According to r2SCAN+SOC, HfNAt (space group Pmmn) has a calculated smallest direct gap of 0.989 eV.
According to rVV10, CdI2-type nickel dioxide (+3% [0001] uniaxial strain, lateral dimensions fixed) (remark: doubtful: it relaxed to a cell whose proportions differ from the given one's by over 8%) has an electron band mass of 0.80 m_0.
According to HSE06, the Fe-Co-Pd compound FeCo$_2$Pd (space group P3m1) has a magnetization M of 1.90 Bohr magnetons per atom.
At the r2SCAN level, the Mn-Fe-Pt-Ni compound MnFePt$_6$Ni (space group Fmm2) shows a magnetization M of 1.11 Bohr magnetons per atom.
At the HSE06 level, the Zr-Au-Ga compound ZrAuGa (space group P6$_3$/mmc) shows a softest optical mode frequency at q = 0 (negative if unstable) of -74.75 1/cm.
At the PET-OMat-S (machine-learned potential) level, the Ba-Eu-Ir-Zn compound BaEuIrZn$_6$ (space group P3m1) (remark: doubtful: it relaxed to a cell whose proportions differ from the given one's by over 8%) shows a Hill-averaged shear modulus G$_H$ of 13.30 GPa, a Young's modulus (Voigt–Reuss–Hill average) of 36.15 GPa, an elastic stiffness c11 of 59.46 GPa, an elastic stiffness c12 of 20.97 GPa, an elastic stiffness c13 of 42.12 GPa and an elastic stiffness c33 of 78.76 GPa.
At the PBEsol level, vanadium diselenide (space group P4$_2$/mnm) shows a calculated density of 5.907 g/cm3, an average nearest-neighbour interatomic distance of 2.405 Å, a lattice parameter along the a axis of 5.975 Å, a cell parameter along the c axis of 3.290 Å and an avg. NN distance at the Se site (3 neighbors) of 2.427 Å.
At the r2SCAN level, the Ti-V-Mo compound TiV$_3$Mo$_8$ (space group P$\bar{4}$m2) shows a calculated E$_{gap}$ of 0.00 eV.
At the MACE-MPA-0 (machine-learned potential) level, Fe$_4$Ni$_2$GaGe (iron nickel gallium germanide) (space group P$\bar{4}$m2) shows a Hill-averaged shear modulus G$_H$ of 44.21 GPa, a Young's modulus (Voigt–Reuss–Hill average) of 122.2 GPa, an elastic stiffness c11 of 279.3 GPa, an elastic stiffness c12 of 74.46 GPa, an elastic stiffness c13 of 168.3 GPa and an elastic stiffness c33 of 174.1 GPa.
According to AM05, the Mo-Pt compound MoPt$_2$ (space group Immm) (at 12 GPa) has a density of states N(E) averaged over approximately E$_F$ ± 0.2 eV of 0.578 states/eV per atom and an average Fermi velocity of 5.612 10⁵ m/s.
At the HSE12s level, Sb$_2$Ga$_2$SSe$_5$ (space group P$\bar{3}$m1) (-0.5% strain applied along the [11$\bar{2}$0] axis) shows a calculated E$_{gap}$ of 0.00 eV.
At the r2SCAN level, TiFeSi$_2$ (titanium iron silicide) (space group Fm$\bar{3}$m) (remark: doubtful: the cell is unstable against strain in DFT) shows an elastic stiffness c11 of 152.8 GPa, an elastic stiffness c12 of 145.6 GPa and an elastic stiffness c44 of -39.51 GPa.
At the PBEsol level, willemite-II silicon nitride (ε$_{biax}$ = +1.5% in the (001) plane) shows a cell volume per atom of 9.7 A^3/atom. As measured, unstrained Si3N4 (P63/m) has a volume of 10.40 Å³/atom (295 K, diffraction).
At the r2SCAN level, Mg$_3$MoN$_3$ (magnesium molybdenum nitride) (space group Cmcm) (ε$_{biax}$ = -0.8% in the (001) plane) shows a density of states N(E) averaged over approximately E$_F$ ± 0.4 eV of 0.081 states/eV per atom, an E$_{strained}$ − E$_{unstrained}$ of 1.580 meV/atom and an average in-plane stress (tensile positive) of -2.619 GPa.
At the r2SCAN level, CsInCdCl$_6$ (cesium indium cadmium chloride) (space group P312) (using the CsGaCdCl$_6$ cell parameters) shows a Hill-averaged shear modulus G$_H$ of 6.56 GPa, a Young's modulus (Voigt–Reuss–Hill average) of 18.02 GPa, an elastic stiffness c11 of 37.40 GPa, an elastic stiffness c12 of 21.62 GPa and an elastic stiffness c13 of 18.87 GPa.
According to r2SCAN+D3(BJ), the Nb-Mo compound Nb$_7$Mo (space group P4/mmm) (ε$_{biax}$ = +1.5% in the (110) plane) has a calculated E$_{gap}$ of 0.00 eV.
At the PET-MAD-S 1.6 (machine-learned potential) level, In6S7 (space group P21/m) (-0.8% uniaxial strain along [010]) shows a cell volume per atom of 23.3 A^3/atom. Experiment gives unstrained In6S7 (P21/m) a volume of 22.86 Å³/atom (diffraction).
According to r2SCAN+rVV10, HfRh$_3$B (hafnium rhodium boride) (space group Pm$\bar{3}$m) has a bulk modulus of 251 GPa.
According to HSE06, ScZr4TiGe4 (space group P4/m) has a calculated E$_{gap}$ of 0.00 eV.
At the PET-OMAD-S (machine-learned potential) level, NiAs-type IrSn (ε$_{biax}$ = -0.75% in the (11$\bar{2}$0) plane) shows a cell volume per atom of 19.1 A^3/atom. In the lab, unstrained IrSn (P63/mmc) shows a volume of 19.05 Å³/atom (diffraction).
According to N12, MgHg$_2$ZnSe$_4$ (magnesium mercury zinc selenide) (space group Fmm2) has a calculated E$_{gap}$ of 0.40 eV.
According to PET-OMAD-S (machine-learned potential), NbW$_2$Ge$_2$Si$_4$ (space group Fmm2) has a ΔH$_f$ of -0.35 eV per atom.
At the PBEsol level, Sr2FeIr4Ge3 (space group P-4m2) (+0.75% uniaxial strain along [110]) shows a magnetization M of 0.31 Bohr magnetons per atom.
At the r2SCAN level, NbV$_3$O$_{10}$ (niobium vanadium oxide) (space group P1) (at 3 GPa) shows a first-shell V bond distance (max.) of 2.056 Å and a (V − V$_0$)/V$_0$ of -3.377 %.
At the rVV10 level, niobium diselenide (space group Fmm2) shows a density of states N(E) averaged over approximately E$_F$ ± 0.2 eV of 0.991 states/eV per atom and an average Fermi velocity of 2.259 10⁵ m/s.
At the vdW-DF3-opt1 level, Sr3ZrTi2O9 (space group Cmmm) (at 6 GPa) shows an electron band mass of 0.59 m_0.
According to LDA, Cd$_2$NiO$_3$ (cadmium nickel oxide) (space group P$\bar{3}$m1) (parallel spins) has a maximum site-projected spin moment of 1.445 Bohr magnetons.
According to HSE06+D3(BJ), Y2GeCl2 (space group R-3m) (remark: doubtful: it includes the strain energy of another functional's geometry) has a ΔH$_f$ of -1.90 eV per atom.
According to DD-r2SCANH, Ba2MoO5 (space group I4mm) has a calculated smallest direct gap of 6.054 eV.
At the MACE-MPA-0 (machine-learned potential) level, the Zr-Co compound ZrCo$_5$ (space group Cmmm) (remark: without LO-TO splitting) shows a highest Γ-point phonon frequency of 247 1/cm.
According to PBEsol+SOC, MoTlOCl$_4$ (space group C2) (+3% strain applied along the [001] axis) has a maximum site-projected spin moment of 0.769 Bohr magnetons and a maximum absolute m$_{orb}$ over all atomic sites of 0.033 Bohr magnetons.
According to PBEsol+D3, SrGaSiH (space group P3m1) (biaxially strained by +2.4% in the (10$\bar{1}$0) plane, cell otherwise fixed) has an E$_{strained}$ − E$_{unstrained}$ of 8.032 meV/atom and an average in-plane stress (tensile positive) of 2.823 GPa.